DFT results

1. Na4MnTe2Cl2 [No. 139]: DFT (PBE) (remark: not the ground state) volume 26.9 Å^3/atom
2. Sn2S2SeTe [No. 156], -2% (0001) biaxial strain: PBE+D3 volume 25.8 Å^3/atom
3. ScNbO4 (scandium niobate) [No. 115], at 9 gigapascals: DFT (PBEsol) volume 10.0 Å^3/atom
4. Ta4GeC3 [P-43m]: DFT-LDA (remark: without LO-TO splitting) maximum zone-center phonon frequency (no LO-TO splitting) 700 1/cm
5. rock-salt tin telluride [No. 225], -1% (110) biaxial strain: revPBE volume 33.2 Å^3/atom; vs experiment: unstrained SnTe (Fm-3m): volume 31.55 Å³/atom (diffraction)
6. BiSbSe2Te [No. 160], +2.4% (0001) biaxial strain, out-of-plane dimension fixed: PBE+D3(BJ) lowest zone-centre optic mode frequency (negative when imaginary) 46.06 1/cm
7. Sn3S5Se [P3m1]: DFT-LDA reciprocal of the direction-averaged inverse hole effective mass 0.567 m₀
8. MnFe3 [P2/m]: DFT (PBE) formation energy per atom 0.05 eV per atom
9. δ-tungsten mononitride: DFT (PBEsol) (remark: without LO-TO splitting) maximum zone-center phonon frequency (no LO-TO splitting) 483 1/cm
10. CaLa2Se4 [No. 122], using the CaLa2S4 cell parameters: r2SCAN meta-GGA reciprocal of the direction-averaged inverse hole effective mass 0.650 m₀
11. Mo3Ag [No. 223]: DFT-LDA formation energy per atom 0.34 eV per atom
12. Sr2MgReO6 [No. 225], at 20 gigapascals: BLYP magnetization M 0.00 μB per atom
13. ZrWMo2N4 [No. 164], -1.2% (0001) biaxial strain: DFT (PBE) mean density of states in a window of roughly ±0.2 eV centred on E_F 0.377 states/eV per atom, energy difference ΔE with respect to the unstrained lattice 6.491 meV atom⁻¹, average in-plane normal stress (+ tensile, − compressive) -7.843 GPa
14. beta-BiI [C2/m], +1% uniaxial strain along [100]: PET-OMat-S+D3(BJ) (machine-learned potential) energy difference ΔE with respect to the unstrained lattice 0.163 meV atom⁻¹, stress along the uniaxial loading direction (positive for tension) 0.132 GPa
15. Mn2SSe [P-6m2], +1% uniaxial strain along [1-100]: LAK calculated VBM–CBM gap 0.48 eV
16. GaAlN2 [P4/mmm], on the lattice of ScAlN2: PBEsol0 calculated lowest direct band-gap energy E_dir 3.139 eV